First-principles data

| Compound | Space group | Case | Method | Remark | Calculated band gap [eV] | measured |
|---|---|---|---|---|---|---|
| In2GaAlN4 | Pm, #6 | - | PBE | - | 0.67 | - |
| fcc Cu | - | (110) surface plane, slab thickness = 3.8 Å | PBE | - | 0.00 | bulk Cu (Fm-3m): band gap = 0 eV (a metal, no gap) |
| ordered PbS0.5Se0.5 | R-3m, #166 | (11-20) surface plane, slab thickness = 6.4 Å | HSE06 | doubtful: the step to a band edge, which was taken from another method's bands, may not hold here | 0.00 | bulk PbS0.5Se0.5 (alloy, Fm-3m): band gap = 0.33 eV (300 K) |
| Sb4S3Se3 | - | sheet | HSE06 | - | 1.38 | - |
| ordered In0.5Ga0.5N | I-42d, #122 | (110) surface plane, slab thickness = 3.4 Å | PBE | - | 1.40 | In0.5Ga0.5N (alloy, wurtzite, P63mc): band gap = 1.75 eV (film, 295 K, optical absorption) |
| ordered W0.5Mo0.5Se2 | Pmmn, #59 | - | LDA | - | 0.73 | W0.5Mo0.5Se2 (monolayer, P63/mmc): optical gap = 1.65 eV (monolayer, 12 K, photoluminescence) |
| AlTaCSi | R3m, #160 | (11-20) surface plane, slab thickness = 4.5 Å | AM05 | - | 0.00 | - |
| ordered PbTe0.5Se0.5 | P4/mmm, #123 | - | r2SCAN | - | 0.43 | PbTe0.5Se0.5 (alloy, Fm-3m): band gap = 0.3 eV (300 K, optical gap) |
| ordered Mg0.5Zn0.5O | P-6m2, #187 | (11-20) surface plane, slab thickness = 7.0 Å | HSE06@PBE | - | 3.00 | Mg0.5Zn0.5O (alloy): band gap = 4.5 eV (film) |
| TaC | - | (001) thin film, approximately 11 Å thick | revPBE | - | 0.00 | - |
| wurtzite ZnS | - | (11-20) surface plane, slab thickness = 5.8 Å | HSE06@PBE | - | 3.84 | bulk ZnS (2H, P63mc): band gap = 3.91 eV (2 K, gap at Gamma) |
| SnSi2O6 | C2 | - | B3LYP | - | 5.46 | - |